Calculated properties

We ran r2SCAN meta-GGA on NbON in I41md and found that its atomic volume is 13.2 A^3/atom. When NbON (P21/c) is measured, the volume is 10.65 Å³/atom (diffraction).
We ran r2SCAN meta-GGA on Ag11ZnV12F72 in C2/m (remark: the magnetic order is undecided) and found that its largest atomic magnetic moment is 0.20 μB, its μ_0M is 0.01 T and its magnitude of the spin polarisation P at the Fermi energy is 100 %.
When Sr16Co7MnTe8O48 in P-1 is calculated with r2SCAN+U, the atomic volume is 12.7 A^3/atom.
We ran r2SCAN meta-GGA on Ga11O15N in P1 and found that its shear elastic modulus is 90 GPa and its tensile modulus is 234 GPa.
We ran DD-r2SCANH with spin-orbit coupling on half-Heusler TiPdSn and found that its calculated band gap is 0.71 eV.
We ran HSE06+D3 on Ag2GeS3 in Cmc21 and found that its calculated direct gap E_g^dir is 1.96 eV, its bandgap calculated with spin–orbit coupling (SOC) is 1.76 eV, its mass per unit volume is 4.94 g/cm^3 and its energy relative to competing phases is 8 meV atom⁻¹. Measurements on it find a smallest direct gap of 2.13 eV (powder, UV-vis diffuse reflectance), a band gap of 1.98 eV (optical absorption edge) and a density of 4.82 g/cm³ (orthorhombic, experimental).
When potassium auride in Pm-3m is calculated with r2SCAN meta-GGA, the mass per unit volume is 6.48 g/cm^3, the energy relative to competing phases is 32 meV atom⁻¹, the E_coh per atom is 2.44 eV atom⁻¹ and the D(E_F) is 0.02 per eV per atom.
When a neutral N vacancy defect in LaCr4N4 in I4/m is calculated with r2SCAN+rVV10, the change in total cell magnetization due to one vacancy is 0.80 μB.
When ilmenite-type manganese metatitanate is calculated with r2SCAN+U, the minimum optical phonon frequency at q = 0 is 164 cm^-1.
When Th2CN in R-3m is calculated with r2SCAN meta-GGA, the bulk modulus is 170 GPa.
We ran r2SCAN meta-GGA on interstitial Mg in Pd7In in I4/mmm and found that its intercalation voltage for one added Mg atom is -0.68 V, its ΔV on adding one Mg atom is 25.1 Å3 and its change in total magnetic moment of the cell on adding one Mg atom is 0.00 μB.
When antiperovskite Tb3AlC is calculated with r2SCAN meta-GGA, the formation enthalpy is -0.50 eV atom⁻¹.